Simulation summary

With DFT-r2SCAN, we obtain for RhTi2 (space group I4/mmm) (remark: without LO-TO splitting) a top optical phonon of 352 cm-1. Calculations on In3Se2S2 (space group C2/m) ((001) biaxial strain, ε = -1.5%) with PET-OMat-S (machine-learned potential) (remark: without LO-TO splitting) yield a top optical phonon of 217 cm-1. Calculations on iodine (space group P2/c) ((001) biaxial strain, ε = +1%) with DFT (LDA) (remark: without LO-TO splitting) yield a top optical phonon of 153 cm-1. Experiment gives unstrained I (Cmce) a highest zone-centre phonon of 189.7 cm⁻¹ (Raman spectroscopy). Calculations on laitakarite (Bi4Se2S) (at 4.5 GPa) with HSE06+D3(BJ) (remark: without LO-TO splitting) yield a top optical phonon of 240 cm-1. Calculations on AgScSr2F8 (space group I4/mmm) with DFT-PBEsol (remark: without LO-TO splitting) yield a top optical phonon of 427 cm-1. With DFT-r2SCAN, we obtain for Cu2ZnSnSe4 (space group I-42m) (remark: without LO-TO splitting) a top optical phonon of 228 cm-1. Experiment gives Cu2ZnSnSe4 (I-4) a highest zone-centre phonon of 236 cm⁻¹ (powder, Raman). Calculations on NaZnCl3 (space group R-3) (on the lattice of NaMnCl3) with DFT-r2SCAN (remark: without LO-TO splitting) yield a top optical phonon of 249 cm-1. With PET-MAD-S 1.6 (machine-learned potential), we obtain for B2 NiAl (space group Pm-3m) (remark: without LO-TO splitting) a top optical phonon of 303 cm-1. Calculations on L12 AgPt3 (space group Pm-3m) (uniaxial strain ∥ [110]: +1%) with optB88-vdW (remark: without LO-TO splitting) yield a top optical phonon of 194 cm-1. Calculations on HfPt (space group P4/nmm) with DFT-r2SCAN (remark: without LO-TO splitting) yield a top optical phonon of 148 cm-1. Calculations on MgTiF6 (space group Fm-3m) with DFT-PBEsol (remark: without LO-TO splitting) yield a top optical phonon of 665 cm-1. Calculations on CdHg4SeTe4 (space group R3m) (lattice parameters set to Hg4ZnSeTe4 values) with DFT-r2SCAN (remark: without LO-TO splitting) yield a top optical phonon of 169 cm-1.